A (100) slab of PdSeS [Pca2₁] (11.5 Å film) was studied in DFT-PBEsol, where its mean distance to the closest neighbouring atom equals 2.272 Å, its extent of the slab's atomic coordinates along the surface normal equals 10.29 Å and its shortest interatomic distance equals 2.227 Å. A (110) slab of zinc-blende SnGe (10.8 Å film, hydrogen-capped) was studied in DFT (LDA), where its EA equals 4.16 eV. Within DFT-PBEsol, a (100) slab of SnSi₃ [Pmma] (7.9 Å film, hydrogen-capped) is found to have a surface formation energy with respect to the bulk and H₂ molecules of 0.154 J/m2. L12 TaCo3 [Pm-3m] was studied in MACE-MPA-0 (machine-learned potential), where its cell volume per atom equals 12.2 A^3/atom. In the lab, it shows a volume of 12.36 Å³/atom (diffraction). A sheet of MoSSe was studied in DFT (LDA), where its calculated bandgap energy equals 1.50 eV. Within r2SCAN+D3(BJ), an indium substitutional on tin in ZrSnS₄ [P3m1] (1 in 4) (remark: doubtful: the moment doesn't fit the electron count, so bands are partly filled on this k-mesh) is found to have a cell spin magnetic moment of 0.637 Bohr magnetons and a maximum site-projected spin moment of 0.072 Bohr magnetons. The (11-20) surface of Ga2NAs [R3m] (5.4 Å film) was studied in DFT-PBEsol, where its WF equals 4.45 eV. The (100) surface of SiC [Ama2] (7.2 Å film) was studied in PET-OMat-S (machine-learned potential), where its surface formation energy equals 0.40 J/m2. Experiment gives SiC (hexagonal, P63mc) a mean surface energy of 3 J/m².